{"compound": "Fr2BeVF6", "space_group": "Pmc21", "method": "r2SCAN+U", "average volume per atom [Å^3/atom]": 20}
{"compound": "LiPrSn", "space_group": "F-43m", "method": "r2SCAN meta-GGA", "average volume per atom [Å^3/atom]": 26}
{"compound": "rhombohedral Y3Mg2TiS8", "space_group": "No. 166", "method": "r2SCAN meta-GGA", "average volume per atom [Å^3/atom]": 23}
{"compound": "Th2Pt2In", "space_group": "P4/mbm", "method": "r2SCAN meta-GGA", "average volume per atom [Å^3/atom]": 24}
{"compound": "VCl3", "space_group": "P63/mcm", "method": "r2SCAN+rVV10", "average volume per atom [Å^3/atom]": 24, "experiment": "VCl3 (R-3): volume 22.62 Å³/atom (diffraction)"}
{"compound": "monoclinic TiS2", "space_group": "No. 14", "method": "DFT (PBE)", "average volume per atom [Å^3/atom]": 18, "experiment": "TiS2 (C2/m): volume 39.12 Å³/atom (diffraction)"}
{"compound": "hexagonal CrN", "space_group": "No. 194", "method": "DFT (PBE)", "average volume per atom [Å^3/atom]": 8, "experiment": "CrN (Fm-3m): volume 8.92 Å³/atom (diffraction)"}
{"compound": "hexagonal Ta4C2N", "space_group": "No. 194", "method": "r2SCAN meta-GGA", "average volume per atom [Å^3/atom]": 12}
{"compound": "Ba2ZnGa3", "space_group": "P6/mmm", "method": "r2SCAN meta-GGA", "average volume per atom [Å^3/atom]": 29}
{"compound": "monoclinic NaCuFeF6", "space_group": "No. 15", "method": "DFT (PBE)", "average volume per atom [Å^3/atom]": 13}
{"compound": "AcBiFe2O6", "space_group": "Cm", "method": "r2SCAN+rVV10", "average volume per atom [Å^3/atom]": 13}
{"compound": "orthorhombic SrPd5Sb3", "space_group": "No. 63", "system": "spin polarization neglected", "method": "r2SCAN meta-GGA", "average volume per atom [Å^3/atom]": 21}